Computed values

Formula & Space group & System & Functional & Remark & Result & expt. \\
\hline
strontium indate (SrIn2O4) & I4/mmm & - & rev-vdW-DF2 & - & ΔHf -2.0 eV atom⁻¹ & - \\
zirconium trisulfide (ZrS3) & P21/m & -2.25% uniaxial strain along [001] & r²SCAN+D3(BJ) & - & strain energy per atom 1.833 meV atom⁻¹; σ (uniaxial, tension positive) -1.226 GPa & - \\
Ta5Al & Cmmm & +2.25% uniaxial strain along [010] & DFT (r2SCAN) & - & maximum first-shell Ta–neighbour separation r_max 3.415 Å; mean lateral strain ε_lat -0.762 % & - \\
Ti2Ni2SiGe & P21/m & at 8 GPa & hybrid DFT (HSE06) & - & average volume per atom 13 Å3/atom & - \\
InB4P5 & R3m & - & MS-B86bl & - & electronic density of states near the Fermi level (within about 0.2 eV) 0.168 states/eV per atom & - \\
PdNiInSn & P4mm & - & SOGGA & - & electronic density of states near the Fermi level (within about 0.2 eV) 0.373 states/eV per atom; mean carrier speed at the Fermi energy 6.575 10⁵ m/s & - \\
NaRhS2 & R-3m & - & DFT (LDA) & - & ΔHf -1.0 eV atom⁻¹ & - \\
9R-BaGeO3 & R-3m & - & rigid-ion Morse (force field) & - & elastic constant C44 53.36 GPa; νH 0.276; longitudinal wave velocity of the polycrystalline aggregate 5.869 km s⁻¹; transverse sound velocity vt of the polycrystalline aggregate 3.264 km s⁻¹; θD from the mean sound velocity 458.3 K & - \\
MgAu2F12 & P-4m2 & at 2 GPa & rev-vdW-DF2 & - & theoretical direct band gap 1.214 eV & - \\
Sc6PtSe2 & P-62m & - & DFT (PBEsol) & - & average volume per atom 20 Å3/atom & - \\
MnCo3Pd & Imm2 & - & hybrid DFT (HSE06) & doubtful: the cell isn't fully relaxed & average volume per atom 13 Å3/atom & - \\
Mg4Au3Sn & R-3m & - & SevenNet-l3i5 (machine-learned potential) & without LO-TO splitting & ω_max(Γ) 211 cm^-1 & - \\
CaZr2Mo & P4/mmm & - & PBEsol+SOC & - & theoretical band gap 0.0 eV & - \\
Fe4Ga3Ge & P4/mmm & - & DFT (PBEsol) & - & theoretical band gap 0.0 eV & - \\
D88 Mn5Ge3 & - & +2.4% biaxial strain in the (0001) plane & PBEsol+DMFT & - & maximum dynamically screened moment of a d shell in the paramagnetic state 3.022 μB; highest instantaneous on-site magnetic moment of the d electrons 3.301 μB & - \\
Ti3MoIn2 & Cmmm & - & DFT (PBEsol) & - & average volume per atom 17 Å3/atom & - \\
Ba3CaSn2O9 & P-3m1 & - & MACE-MPA-0 (machine-learned potential) & - & lowest optical phonon frequency at Γ (imaginary shown as negative) 19.94 cm^-1 & - \\
dicobalt boride (Co2B) & Fddd & spins ferromagnetic & vdW-DF2 & - & electronic density of states near the Fermi level (within about 0.4 eV) 1.062 states/eV per atom; spin polarisation in the vicinity of the Fermi level -40.57 %; highest spin magnetic moment among all atomic sites 0.977 μB & Co2B (tetragonal CuAl2-type, I4/mcm): ordered moment = 0.8 μB (for Co) \\
ScMnPd6 & P4/mmm & - & DFT (PBEsol) & - & average volume per atom 15 Å3/atom & - \\
Sc3FeSn & Pm-3m & - & DFT (PBEsol) & - & average volume per atom 21 Å3/atom & - \\
W4MoGe3 & I4/mcm & - & DFT (LDA) & doubtful: it includes the strain energy of another functional's geometry & ΔHf 0.1 eV atom⁻¹ & - \\
Lu2ScAlO6 & C2/m & - & vdW-DF2 & - & harmonic average of the effective mass of holes over crystal directions 1.322 m0 & - \\
Sn & Fm-3m & - & MACE-MPA-0 (machine-learned potential) & - & modulus of rigidity (Hill average) 7.49 GPa; VRH Young's modulus 21.43 GPa; ΔE (vs. I4/mmm phase) -14.36 meV atom⁻¹; νH 0.430; longitudinal wave velocity of the polycrystalline aggregate 2.909 km s⁻¹; transverse sound velocity vt of the polycrystalline aggregate 1.022 km s⁻¹ & Sn (I41/amd): shear modulus = 18.4 GPa (cast), Young's modulus = 53.94 GPa (polycrystal, 298 K), longitudinal speed of sound = 3400 m/s, or 3.4 km/s (298 K, approximate typical value), transverse speed of sound = 1.67 km/s (polycrystal, 295 K); Sn (beta (white tin), I41/amd): Poisson's ratio = 0.33 \\
Rh3Cu2 & R-3m & - & PET-OMAD-S (machine-learned potential) & - & compression modulus 228 GPa & - \\